Computed values

r2SCAN+rVV10 run on lithium tetrabromopalladate (Li2PdBr4) (C2/m), (20-1) facet finished: surface energy γ = 0.16 J/m²
r2SCAN run on Mg3MoO6 (R3) finished: magnetic moment = 0.00 Bohr magnetons per atom
r2SCAN run on CoNi4 (R-3m) finished: density ρ = 9.24 g/cm³, energy relative to competing phases = 14 meV/atom, cohesive energy = 4.66 eV per atom, electronic DOS g(E_F) = 1.17 per eV per atom
HSE06+D3 run on FeSb3C8N8H20F24 (P1) finished: calculated E_g (direct) = 3.94 eV, density ρ = 2.54 g/cm³, energy relative to competing phases = 228 meV/atom
r2SCANh run on Mg3WN4 (Pmn2_1) finished: calculated E_g (direct) = 4.95 eV, calculated fundamental gap including spin–orbit effects = 4.82 eV, density ρ = 5.08 g/cm³, energy relative to competing phases = -144 meV/atom
r2SCAN run on Ca4ZrN4 (P-1), (111) facet finished: surface energy γ = 1.23 J/m²
r2SCAN run on Zn7RuO2(O2)7 (P1) finished: density ρ = 5.77 g/cm³, cohesive energy = 3.44 eV per atom
r2SCAN+U+rVV10 run on Y5Mo2O12 (C2) finished: V/N = 13.1 A^3/atom; vs measured: Y5Mo2O12 (C2/m): volume = 13.10 Å³/atom (diffraction)
r2SCAN run on H-phase Ti2AlC finished: V/N = 13.9 A^3/atom
r2SCAN+rVV10 run on CuCd2GaTe4 (I-42m), neutral V_Cu center, Cu-rich limit finished: energy of formation = 0.36 eV
r2SCAN run on Fe2Pt3Al (Cmmm) finished: density ρ = 14.26 g/cm³, energy relative to competing phases = 15 meV/atom, cohesive energy = 5.58 eV per atom, electronic DOS g(E_F) = 0.41 per eV per atom
r2SCAN run on Hf12Zn12SiN4 (F-43m), no spin finished: density ρ = 11.35 g/cm³, cohesive energy = 4.74 eV per atom, electronic DOS g(E_F) = 0.411 per eV per atom
r2SCAN run on HoAu2Zn9 (I4_1/amd), (001) facet finished: electron work function = 4.36 eV
RPBE run on CoNiB (Fmmm), (113) surface finished: E_ads(O) from RPBE = -0.386 eV
r2SCAN+rVV10 run on K2Sb4S7 (C2/c) finished: magnetic moment = 0.00 Bohr magnetons per atom
r2SCAN run on Zr7TiV16O56 (R-3) finished: V/N = 17.2 A^3/atom